Simulation summary

According to r2SCAN+D3(BJ), a Rb atom occupying a Ba lattice site (site 3 of 3) in Ba4O9Ta2 (P63/m, no. 176) (on 1 of 8 sublattice sites) has a total magnetization of the cell of 0.998 μ_B and a highest spin moment of any atom of 0.251 μ_B.
At the r2SCAN+rVV10 level, the (10-11) surface of Co6Ru (R-3, no. 148) (d_slab = 4.1 Å) shows a net spin moment of 1.92 μB/atom.
At the rSCAN level, the (10-10) surface of As2Ga3Sb (P31m, no. 157) (d_slab = 12.3 Å) (remark: doubtful: it includes the strain energy of another functional's geometry) shows an E_surf of 0.50 J/m².
According to GGA-PBEsol, Fe5CoPd4 (Pmmm) has a density of states N(E) averaged over approximately EF ± 0.4 eV of 0.849 states/eV per atom, a spin polarization P close to the Fermi level of -54.15 % and a highest spin moment of any atom of 2.953 μ_B.
According to HSE06, In2NNi6 (P4/mmm, no. 123) has a density of states N(E) averaged over approximately EF ± 0.4 eV of 0.413 states/eV per atom.
According to r²SCAN, In substituting for Ge (4-fold site) in Ge2TeS2 (Cc) (1 in 12) has a lattice parameter a of 9.453 Å, a b of 14.57 Å, a cell length c of 6.939 Å, an average nearest-neighbor distance at the 4-coordinate dopant site of 2.654 Å and a change in average atomic volume of 0.860 %.
According to r²SCAN, a neutral Se-on-Te antisite defect in Al2Se2SrTe2 (Cccm, no. 66) (supercell size: 28 atoms) has a greatest distance moved by any host atom of 0.170 Å.
According to LDA, a P atom occupying a Si lattice site in copper metasilicate (Pmma, no. 51) (with 25% phosphorus) (remark: not the ground state) has a theoretical largest gap near EF of 1.222 eV and a theoretical energy separation between the highest filled and lowest empty states of 0.000 eV. In the lab, undoped CuSiO3 (dehydrated dioptase, R-3) shows a band gap of 3.52 eV (powder, 300 K, UV-VIS reflectance).
According to HSE06, a neutral Lu-on-Pb antisite defect in LuO6Pb2Sb (C2/m, no. 12) (30-atom supercell, referenced to the pure elements) (remark: doubtful: it includes the strain energy of another functional's geometry) has a formation enthalpy of -3.38 eV.
At the GGA-PBEsol level, a neutral native Ga interstitial in Cu4GaLa2Zn3 (P-4m2, no. 115) (supercell size: 30 atoms) shows a density of states N(E) averaged over approximately EF ± 0.4 eV of 0.565 states/eV per atom.
According to HISS, the (010) surface of Mo2TaW (Imm2, no. 44) (d_slab = 9.0 Å) has a density of states N(E) averaged over approximately EF ± 0.2 eV of 0.528 states/eV per atom.
At the HSE06 level, a neutral Ru vacancy in Y3Ru2Al9 (Immm) (28-atom cell, from the pure elements) (remark: doubtful: it includes the strain energy of another functional's geometry) shows a formation enthalpy of 2.66 eV.
At the r²SCAN level, CsYTe2 (Cmcm) shows a mean atomic volume of 39.8 Å^3/atom.
At the r²SCAN level, a Hg atom occupying an In lattice site in InTa7 (Cmmm, no. 65) (with 16.7% mercury) shows a lattice parameter a of 6.594 Å, a b of 13.11 Å, a cell length c of 3.399 Å, an average nearest-neighbor distance at the 14-coordinate dopant site of 3.114 Å and a change in average atomic volume of -0.255 %.
According to GGA-PBEsol, ordered Rb0.2K0.8F (C2/m, no. 12) has a Debye temperature derived from elastic moduli of 300.5 K.
According to r²SCAN, the (110) surface of Mg3Pd4Ta (P4/mmm, no. 123) (d_slab = 6.2 Å) has a vacuum work function of 4.13 eV.
At the PET-OMat-S (machine-learned potential) level, Ta3Fe8Sn (R3m) shows a second-order elastic constant C44 of 64.85 GPa, a Poisson's ratio νH in the Hill approximation of 0.279, a polycrystalline longitudinal sound velocity of 4.484 km/s, a speed of sound (shear waves, polycrystal) of 2.482 km/s and a Debye temperature derived from elastic moduli of 346.6 K.
According to r2SCAN+SOC, BiSc5 (Cmmm, no. 65) (remark: doubtful: it includes the strain energy of another functional's geometry) has a formation energy from the elements of -0.24 eV per atom.
At the r²SCAN level, a Sc atom occupying a Ca lattice site (17-fold site) in CaSi3 (I4/mmm, no. 139) (on 1 of 16 sublattice sites) shows a lattice parameter a of 7.198 Å, a cell length c of 11.28 Å, an average nearest-neighbor distance at the 17-coordinate dopant site of 3.303 Å and a change in average atomic volume of -1.375 %.
According to r2SCAN+SOC, the (001) surface of AsBaF (Cmcm, no. 63) (d_slab = 8.7 Å) (remark: doubtful: it includes the strain energy of another functional's geometry) has an E_surf of 0.44 J/m².
According to BEEF-vdW, a neutral O vacancy (2-fold site) in Bi2NiO6Pt (R3, no. 146) (supercell size: 30 atoms) has a theoretical largest gap near EF of 0.337 eV and a theoretical energy separation between the highest filled and lowest empty states of 0.337 eV.
At the r²SCAN level, Ni2SnZr (Fm-3m, no. 225) shows a mean atomic volume of 15.4 Å^3/atom. Measurements on Ni2SnZr (Fm-3m) find a volume of 15.38 Å³/atom (diffraction).
At the GGA-PBEsol level, a neutral Si vacancy (next to 6 Hf and 3 Ti) in HfSiTi (P31m, no. 157) (supercell size: 27 atoms) shows a density of states N(E) averaged over approximately EF ± 0.4 eV of 0.736 states/eV per atom.
At the r²SCAN level, ordered Cs0.5Rb0.5BrF (Cmcm, no. 63) shows an electron effective mass of 1.42 m_e.
At the r²SCAN level, the (100) surface of BiNiTe (Pmn21, no. 31) (d_slab = 11.9 Å) shows a vacuum work function of 4.62 eV.
At the LDA level, a neutral Nb interstitial in TaNbC2 (P31m) (36-atom cell, from the pure elements) (remark: doubtful: it includes the strain energy of another functional's geometry) shows a formation enthalpy of -0.28 eV.
According to GGA-PBEsol, Cu2Ga2LaMg (P-3m1, no. 164) has a lowest zone-center optical phonon frequency (negative if imaginary) of 82.49 1/cm.
At the GGA-PBEsol level, W substituting for Nb in delta′-NbN (P63/mmc) (1 in 18) shows a density of states N(E) averaged over approximately EF ± 0.4 eV of 0.189 states/eV per atom.
According to r2SCAN+rVV10, the (111) surface of vacancy-ordered double perovskite Rb2HfCl6 (Fm-3m) (17.5 Å film) has an E_surf of 0.16 J/m².
According to PET-OMAD-S (machine-learned potential), AgAuCuSn (P21/m, no. 11) has a B0 of 100 GPa.
According to optB88-vdW, a neutral Se vacancy (site 5 of 10) in Pt3Se10SnZr (P3m1, no. 156) (45-atom supercell, referenced to the pure elements) (remark: doubtful: it includes the strain energy of another functional's geometry) has a formation enthalpy of 1.04 eV.
According to AM05, the (10-10) surface of CoPd2Sc4Zn (R-3m, no. 166) (d_slab = 4.0 Å) has a theoretical bandgap of 0.00 eV.